Computed values

[GGA-PBEsol] HfZrTiN3 [P3m1], -1.5% biaxial strain in the (0001) plane: volume = 10.7 Å3/atom
[vdW-DF] Ti [Fm-3m, no. 225]: volume = 17.8 Å3/atom [expt.: Ti (P63/mmc): volume = 17.66 Å³/atom (diffraction)]
[r²SCAN] MgCuO2 [P-6m2] (remark: doubtful: the k-mesh, or the interpolation on it, may be too coarse): average nearest-neighbor distance = 2.024 Å, distance from copper to the closest atom in its first coordination shell = 2.024 Å, longest Cu bond length in the first coordination shell = 2.035 Å
[GGA-PBEsol] cubic CsPbBr3: m_e* = 0.19 m_e
[GGA-PBE] Hf2MoNb2N5 [I4mm, no. 107]: formation energy per atom = -1.15 eV atom⁻¹
[GGA-PBEsol] Ta2CP [P6_3/mmc, no. 194]: elastic stiffness constant C33 = 446.7 GPa, elastic stiffness constant C44 = 221.4 GPa, Poisson's ratio (Hill) = 0.239, polycrystalline longitudinal sound velocity = 6.093 km/s, transverse sound velocity v_t of the polycrystalline aggregate = 3.568 km/s, θ_D from elastic constants = 497.9 K
[GGA-PBEsol] ordered Sc0.6In0.4N [R-3m, no. 166], -1.6% biaxial strain in the (0001) plane: relative change in the (0001) interplanar spacing = 0.837 %
[GGA-PBE] NaLi2CuMoSe4 [P-42m, no. 111] (remark: not the ground state): D_calc = 3.672 g cm⁻³, average nearest-neighbor distance = 2.538 Å, lattice constant a = 6.301 Å, unit-cell edge length c = 5.835 Å, avg. NN distance at the Mo site (4 neighbors) = 2.432 Å
[optB88-vdW] Mo [Im-3m], +0.75% biaxial strain in the (001) plane: DOS within ~0.2 eV of E_F = 0.643 states/eV per atom, mean magnitude of the group velocity on the Fermi surface = 7.890 10⁵ m/s
[GGA-PBE] TiSiC2 [P6_3mc, no. 186], +1.6% biaxial strain in the (11-20) plane: relative change in the (11-20) interplanar spacing = -0.876 %
[GGA-PBEsol] V2InC [P6_3/mmc, no. 194], +3% biaxial strain in the (0001) plane: volume = 13.4 Å3/atom
[GGA-PBEsol] ordered Ge0.5Si0.5C [P3m1, no. 156], +1.2% biaxial strain in the (11-20) plane: lattice constant a = 3.172 Å, unit-cell edge length c = 5.241 Å, D_calc = 4.572 g cm⁻³, average nearest-neighbor distance = 1.922 Å, distance from germanium to the closest atom in its first coordination shell = 1.954 Å, longest Ge bond length in the first coordination shell = 2.015 Å